Computed values

Formula, Space group, Case, Theory, Remark, Calculated band gap Eg [eV], measured
Na3In3SeS5, P31m, at 1 GPa, DD-r2SCANH, -, 3.47, -
BeCu2 intermetallic, I4/mmm, on the lattice of BeAu2, HSE06, -, 0.00, -
MoNi4 intermetallic, R-3m, -, HSE06, doubtful: the cell isn't fully relaxed, 0.00, "MoNi4 (phase not stated): band gap 0 eV (metallic, no gap)"
Rh2CuAl3 intermetallic, P3m1, -, r2SCAN+D3(BJ)-ATM+SOC, -, 0.00, -
Hf3Pd intermetallic, P4/mmm, -, HSE06, -, 0.00, -
rutile MgF2, P42/mnm, started as Pnnm, GW (G₀W₀@r2SCAN), -, 11.91, band gap 12.4 eV (reflectance)
titanium rhodium silicide TiRh2Si, Fmmm, -, HISS, -, 0.00, -
indium aluminum gallium selenide In2AlGaSe4, P1, -, HSE06, -, 0.71, -
cadmium mercury selenide CdHgSe2, P4/mmm, -, r2SCAN, -, 0.00, -
cesium rubidium telluride CsRbTe2, Pmc2_1, -, HSE06, -, 1.76, -
lithium copper aluminum sulfide LiCuAl2S4, I-4, on the lattice of LiCuAl2Se4, evGW@r2SCAN, -, 3.47, -
Sc7In intermetallic, Fm-3m, -, sX-LDA, -, 0.00, -